formula & symmetry & experiment & method & result \\
\hline
hauerite (MnS2) & - & - & r²SCAN+rVV10 & isotropic shear modulus 40.7 GPa; isotropic Young's modulus 102 GPa; isotropic Poisson's ratio 0.251; elastic constant C11 128 GPa; elastic constant C12 38.3 GPa; elastic constant C13 38.3 GPa \\
half-Heusler HfCoSb & F-43m & a = 6.038 Å & PBE0 & lattice constant a 6.007 Å \\
diopside (CaMgSi2O6) & - & bulk modulus 111.2 GPa (diopside) & r²SCANh & bulk modulus 118 GPa \\
rhombohedral TiF3 & R-3c & volume 14.53 Å³/atom (diffraction) & r²SCAN+D3 & volume 13 Å³/atom \\